Computed values

Crystal & Space group & experiment & Theory & Mean atomic volume [Å3/atom] \\
\hline
BiVO4 & P3121 & BiVO4 (Pbcn): volume 13.44 Å³/atom (diffraction) & PBE & 18.4 \\